Simulation summary

[r2SCAN] A15 Nb₃Ir, ε_biax = +1% in the (001) plane, all other strains zero: calculated energy gap = 0.00 eV; vs expt.: unstrained Nb3Ir (A15, Pm-3n): band gap 0 eV (a metal, no gap)
[r2SCAN] Hf₅Pt₃ (P4̄m2), +2% [001] uniaxial strain: density of states within about 0.2 eV of the Fermi energy = 0.672 states/eV per atom, strain-induced change in total energy = 6.419 meV atom⁻¹, axial stress under uniaxial loading (tensile positive) = 5.229 GPa
[r2SCAN] ordered Cs₁.₅K₀.₅LiP (Pm): electron effective mass m* = 0.26 m_0
[MS-B86bl] CrB-type YGe, -2.4% [100] uniaxial strain: volume per atom = 22.6 Å³ per atom
[OFR2] VWNbRu (F4̄3m), lattice parameters set to VWMoRu values: calculated energy gap = 0.00 eV
[r2SCAN] K₂H₂SSe (Pm) (remark: without LO-TO splitting): ω_max(Γ) = 2645 cm-1
[HSE06] Sc₂HfPt₂ (P3̄m1): density of states within about 0.2 eV of the Fermi energy = 0.292 states/eV per atom
[PET-MAD-S 1.6+D3(BJ) (machine-learned potential)] half-Heusler YNiSb, (001) in-plane biaxial strain of -3.6%: volume per atom = 19.6 Å³ per atom; vs expt.: unstrained YNiSb (F-43m): volume 20.96 Å³/atom (diffraction)
[SCAN] WFe₂Ni (P4/mmm), pressurized to 7.5 GPa: density of states within about 0.2 eV of the Fermi energy = 0.458 states/eV per atom, Fermi velocity averaged over the Fermi surface = 3.997 10⁵ m/s, spin polarisation of the electronic states near the Fermi level = -58.02 %, maximum atom-resolved spin moment = 1.572 μB
[r2SCAN] RbRhSe2 (R3m) (remark: without LO-TO splitting): ω_max(Γ) = 229 cm-1
[r2SCAN+rVV10] Lu2MoO6 (I-42m): electron effective mass m* = 2.58 m_0
[r2SCAN] ordered CdPbS₀.₅Se₁.₅ (P3m1): calculated direct gap E_g,dir = 1.764 eV
[DD-RSH-CAM] LiCdPS₄ (I4̄), lattice parameters set to LiCdPSe₄ values: calculated direct gap E_g,dir = 5.147 eV
[PBEsol] HfTi₂Rh₂NiAl₃ (Amm2): lowest zone-centre optic mode frequency (negative when imaginary) = 114.0 cm-1
[PBEsol] Ga3Al5As8 (R3m) (remark: without LO-TO splitting): ω_max(Γ) = 380 cm-1
[PBEsol] CaZn₂As₂ (P3̄m1), (0001) in-plane biaxial strain of -3%: volume per atom = 19.5 Å³ per atom; vs expt.: unstrained CaZn2As2 (P-3m1): volume 21.03 Å³/atom (diffraction)
[EV93] Sr₄SbBr₅ (C2/m): ε_∞ (isotropic average) = 3.651, zero-frequency electronic refractive index (directional average) = 1.911
[HSE06] Ba₂SrSb₂AsP₃ (Cm): heat of formation = -0.70 eV per atom
[HSE06] ordered CoNiAs₀.₇₅P₀.₂₅ (I4mm) (remark: doubtful: the average over energy may be far from the value at the Fermi level itself, and can even change the other way): density of states within about 0.4 eV of the Fermi energy = 0.209 states/eV per atom
[HSE06+BSE] ScO₂ (scandium dioxide) (C2/m), +3% [100] uniaxial strain: exciton binding energy (lowest direct state) = 0.709 eV, E_X (lowest bright state) = 4.564 eV, index of refraction at 589 nm (excitons included) = 2.173
[LDA] MgZr₂Sn (I4/mmm): density of states within about 0.2 eV of the Fermi energy = 0.592 states/eV per atom, Fermi velocity averaged over the Fermi surface = 4.297 10⁵ m/s
[r2SCAN] ordered HgS₀.₆Te₀.₄ (Imm2): volume per atom = 29.4 Å³ per atom
[PBEsol] VW₃CN₃ (Amm2): volume per atom = 9.7 Å³ per atom
[WC] LaScZn2 (P4/mmm): density of states within about 0.2 eV of the Fermi energy = 1.039 states/eV per atom, Fermi velocity averaged over the Fermi surface = 2.737 10⁵ m/s, Drude plasma energy ħω_p averaged over directions = 3.929 eV, intraband plasma frequency ω_p (E ∥ ab) = 4.194 eV, c-axis Drude plasma frequency = 3.335 eV, ρ_0λ averaged over transport directions = 12.19 10⁻¹⁶ Ω m²
[r2SCAN] SrCaAuBi (F-43m) (remark: doubtful): electron effective mass m* = 0.30 m_0
[PBEsol] CuAl₇ (Pmmm): electron-phonon coupling constant λ = 0.448, electron mean free path at 300 K = 15.08 nm
[PBEsol+U+SOC] NiAl₂S₄ (C2/m): maximum atom-resolved spin moment = 1.526 μB, magnitude of the largest atomic orbital magnetic moment = 0.151 μB
[PBEsol] Zr₄N₃ (I4/mmm): density of states within about 0.2 eV of the Fermi energy = 0.485 states/eV per atom, Voigt–Reuss–Hill shear modulus = 106.1 GPa, E_Hill = 274.4 GPa, C11 = 361.7 GPa, C12 = 192.5 GPa, C13 = 122.9 GPa
[rVV10] PdS₆F₂ (C2/m): compression modulus = 26 GPa
[HSE06] GeSSe (I2₁2₁2₁): volume per atom = 26.6 Å³ per atom
[PBEsol] Y₃AsTe₂ (P3̄m1): density of states within about 0.2 eV of the Fermi energy = 0.453 states/eV per atom, Voigt–Reuss–Hill shear modulus = 38.25 GPa, E_Hill = 97.47 GPa, C11 = 122.7 GPa, C12 = 35.69 GPa, C13 = 58.07 GPa
[LDA] PdSe₂ (palladium diselenide) (P2₁/c), (001) in-plane biaxial strain of -2%: calculated energy gap = 0.00 eV; vs expt.: unstrained PdSe2 (Pbca): band gap 0.4 eV (powder, resistivity)